With DFT (PBEsol), we obtain for Ta3Mg (Pm-3n, cubic) a near-Fermi-level density of states (DOS, window half-width ≈ 0.2 eV) of 1.325 states/eV per atom. With DFT (PBEsol), we obtain for Ba2LaTaO6 (C2/m, monoclinic) (-2% (001) biaxial strain) a cell parameter a of 10.27 Å, a unit-cell edge length b of 5.939 Å, a unit-cell parameter c of 6.187 Å, a ρ_calc of 7.321 g/cm^3, a mean nearest-neighbour (NN) spacing of 2.177 Å and a shortest O–neighbor distance in the first coordination shell of 1.995 Å. With HSE06@PBE, we obtain for BaPSe3 (P21/c, monoclinic) (same cell size and shape as BaPS3) a calculated Eg^dir of 2.968 eV. With PET-OMat-S (machine-learned potential), we obtain for SrCoAsO2 (P4/mmm, tetragonal) a lowest ω_opt(Γ) (< 0 if imaginary) of -145.7 1/cm. With PET-OMAD-S+D3(BJ) (machine-learned potential), we obtain for BaNa2S2 (P-3m1, trigonal) (remark: without LO-TO splitting) a maximum zone-center phonon frequency (no LO-TO splitting) of 228 1/cm. Calculations on CoNi3Ge2Si2 (Pm, monoclinic) with PET-OMat-S (machine-learned potential) yield a VRH shear modulus G of 64.67 GPa and a polycrystalline Young's modulus (Hill) of 170.6 GPa. With DFT (PBE), we obtain for SrZrGaSb (Amm2) a cell parameter a of 4.041 Å, a unit-cell edge length b of 4.218 Å, a unit-cell parameter c of 12.95 Å, a ρ_calc of 5.573 g/cm^3, a mean nearest-neighbour (NN) spacing of 2.916 Å and a shortest Zr–neighbor distance in the first coordination shell of 2.921 Å. With DFT (PBE), we obtain for Ni3Cu3Sn2 (Amm2) (+2.4% biaxial strain in the (100) plane) an atomic volume of 14.1 Å³ per atom. Calculations on KMgSb (P4/nmm, tetragonal) (same cell size and shape as KMgBi) with hybrid DFT (HSE06) yield a calculated bandgap of 1.89 eV. With DFT (PBE), we obtain for ε-Ti2N (P42/mnm, tetragonal) an atomic volume of 12.4 Å³ per atom. In the lab, Ti2N (P42/mnm) shows a volume of 12.37 Å³/atom (diffraction). With CHGNet 0.3.0 (machine-learned potential), we obtain for NaCrS2 (P-3m1, trigonal) an atomic volume of 18.1 Å³ per atom. In the lab, NaCrS2 (R-3m) shows a volume of 17.77 Å³/atom (300 K, diffraction). Calculations on AlN (P63/mmc, hexagonal) with rev-vdW-DF2 yield a calculated bandgap of 1.81 eV. Experiment gives AlN (wurtzite, P63mc) a band gap of 6.2 eV (298 K). Calculations on CuInSe2 (Pmn21, orthorhombic) (-1% (010) biaxial strain) with SevenNet-l3i5 (machine-learned potential) yield an atomic volume of 25.3 Å³ per atom. When unstrained CuInSe2 (I-42d) is measured, the volume is 24.24 Å³/atom (diffraction). With MACE-MPA-0 (machine-learned potential), we obtain for Co2MoVP4 (P-6m2, hexagonal) (uniaxial strain ∥ [0001]: -1.5%) an E(ε) − E(0) of 2.363 meV/atom and a uniaxial stress σ (positive in tension) of -3.950 GPa. Calculations on a sheet of Mo2SeTe3 (-0.5% uniaxial strain along a shortest lattice vector) with Stillinger-Weber (force field) yield an E(ε) − E(0) of 0.232 meV/atom and a uniaxial stress (tension positive) of -0.420 N/m. Calculations on MoSb (P-6m2, hexagonal) with DFT-LDA yield a lowest ω_opt(Γ) (< 0 if imaginary) of 243.4 1/cm. With DFT (r2SCAN), we obtain for NbCrN (P4/nmm) (-0.5% biaxial strain in the (001) plane) a near-Fermi-level density of states (DOS, window half-width ≈ 0.2 eV) of 0.351 states/eV per atom, an E(ε) − E(0) of 1.291 meV/atom and a ⟨σ∥⟩ (tension positive) of -3.773 GPa. Calculations on Ag3Cu3SnSb (Pmm2, orthorhombic) (+1% (001) biaxial strain) with DFT (PBE) yield a near-Fermi-level density of states (DOS, window half-width ≈ 0.2 eV) of 0.216 states/eV per atom. With SevenNet-0+D3(BJ) (machine-learned potential), we obtain for SnSiO4 (P-6m2) an atomic volume of 22.7 Å³ per atom. With PW91, we obtain for an isolated sheet of MnFeTe2 (uniaxial strain of -1% in the sheet plane, transverse to the shortest primitive vector) a net magnetic moment μ of 0.95 μB/atom. With DFT-LDA, we obtain for rock-salt KBr (Fm-3m) an effective mass of electrons of 0.37 mₑ. In the lab, it shows an electron mass of 0.7 m_e (polaron mass, low temperature, cyclotron resonance). With DFT (PBEsol), we obtain for Sr2FeO3Cl (P4/nmm, tetragonal) (+3% strain along [110], no Poisson relaxation) a mean nearest-neighbour (NN) spacing of 2.251 Å, a shortest Fe–neighbor distance in the first coordination shell of 1.894 Å and a distance from Fe to its farthest first-shell neighbor of 1.991 Å. With PET-OMAD-S (machine-learned potential), we obtain for ZrTaSi2 (P21/m, monoclinic) (-2.4% strain along [001], no Poisson relaxation) an E(ε) − E(0) of 7.935 meV/atom and a uniaxial stress σ (positive in tension) of -6.515 GPa. Calculations on Bi2SbTe3 (P3m1, trigonal) with PBE0@PBE (remark: doubtful: the step to a band edge, which was taken from another method's bands, may not hold here) yield a calculated bandgap of 0.56 eV. With DFT (r2SCAN), we obtain for TiPt2CoSi4 (Pm, monoclinic) (uniaxial strain ∥ [010]: -1.5%) a calculated bandgap of 0.00 eV. Calculations on TaNbC2 (P4/mmm, tetragonal) (uniaxial strain ∥ [110]: +1.5%) with PET-OMat-S (machine-learned potential) yield an atomic volume of 11.4 Å³ per atom. With DFT (PBEsol), we obtain for 2H-CuAlO2 (P63/mmc) (+1.2% biaxial strain in the (0001) plane) a low-frequency dielectric constant of 9.5. As measured, unstrained CuAlO2 (R-3m) has a static permittivity of 5.5 (single crystal, along c, polarized infrared reflectance). With WC, we obtain for hexagonal WSi2 (+2% (11-20) biaxial strain) (remark: doubtful: the gap is so narrow that the bands may be crossed or inverted) a calculated bandgap of 0.04 eV. Experiment gives WSi2 (hexagonal, P6222) a band gap of 0.4 eV (film, thermal gap from intrinsic region above 800 K, metastable phase, sheet resistivity vs temperature). With DFT-LDA, we obtain for 2H-CrSe2 (-1% (0001) biaxial strain) a lowest ω_opt(Γ) (< 0 if imaginary) of 27.27 1/cm. Calculations on Bi2O3 (Fd-3m) with rev-vdW-DF2 yield a calculated bandgap of 2.37 eV. When Bi2O3 (phase not stated) is measured, the band gap is 2.8 eV (n-type). With DFT (PBE), we obtain for Dy3Ni3P4 (I-43d, cubic) an atomic volume of 17.0 Å³ per atom. With DFT-LDA, we obtain for V2CN (P4/mmm, tetragonal) (-2.4% (110) biaxial strain) a near-Fermi-level density of states (DOS, window half-width ≈ 0.2 eV) of 0.585 states/eV per atom, a Fermi-surface average of vF of 5.009 10⁵ m/s, an E(ε) − E(0) of 26.82 meV/atom and a ⟨σ∥⟩ (tension positive) of -23.06 GPa.